[r2SCAN+rVV10] Na3La2AcSe6 (#12): mean electron effective mass = 0.59 m_e
[r2SCAN+rVV10] Nb2IrSe6 (#12): colour CIELAB (L*) = 67, colour CIELAB (a*) = -1, colour CIELAB (b*) = -3, colour CIELAB (C*) = 3
[r2SCAN meta-GGA] magnesium thiogallate (#121): volume = 22 Å³/atom; vs lab value: MgGa2S4 (C2/c): volume 20.81 Å³/atom (diffraction)
[r2SCAN meta-GGA] Sr10(PO4)6S (P-3): field gradient Vzz (P) = 0.52 ×10²¹ V/m², field gradient's asymmetry (P) = 0.90, field gradient Vzz (S) = 5.08 ×10²¹ V/m², field gradient's asymmetry (S) = 0.00, quadrupole coupling size (S) = 8.52 MHz, highest NQR line (S) = 4.26 MHz
[r2SCAN meta-GGA] MgPdAuZn (Pmmm): formation energy = -0.5 eV/atom
[r2SCAN meta-GGA] ScMn4Al8 (#139): interband ε2 (3 eV) = 13, interband ε2 (5 eV) = 12
[r2SCAN meta-GGA] CdPtPuO6 (#163): electrons per atom (filled shells, Pu 5f) = 4.8, band centre from the valence band top (filled shells, Pu 5f) = -1.92 eV, electrons per atom (filled shells, O 2p) = 4.7, band centre from the valence band top (filled shells, O 2p) = -3.42 eV
[r2SCAN+rVV10] CsCeCuS3 (Cmcm): bulk over shear modulus = 1.57, longitudinal sound speed = 3.87 km/s, transverse sound speed = 2.27 km/s, mean sound speed = 2.52 km/s, Debye temperature = 252 K, minimum lattice thermal conductivity = 0.53 W/(m K)